| formula | symmetry | expt. | functional | volume [Å³ per atom] |
|---|---|---|---|---|
| Ba2LaTaO6 | Fm-3m | - | DFT-PBEsol | 16.2 |
| Ti2Nb4Al4C9 | R-3m | - | DFT-r2SCAN | 11.0 |
| Cs6V2Br5F7 | P4/mmm | - | r²SCAN+U | 26.7 |
| Mo3S4 | P-1 | Mo3S4 (R-3): volume 18.99 Å³/atom (diffraction) | DFT-r2SCAN | 16.2 |
| CoMnIn2O6 | P2_1/c | - | r²SCAN+U | 10.6 |
| EuPdSb | Pnma | - | DFT-PBE | 24.0 |
| AgHg2AuO4 | P-1 | - | vdW-DF3-opt2 | 15.6 |
| Cr6ZnAs6Te | R3m | - | DFT-r2SCAN | 18.1 |
| Na5Hg3 | I4/mcm | - | DFT-PBE | 29.5 |
| NaInSe2 | R-3m | volume 23.79 Å³/atom (diffraction) | r²SCAN+rVV10 | 23.6 |
| Mn2Ni4RhCu | I4/mmm | - | DFT-PBE | 11.9 |
| alpha-BiB3O6 | - | volume 11.13 Å³/atom (diffraction) | DFT-r2SCAN | 11.3 |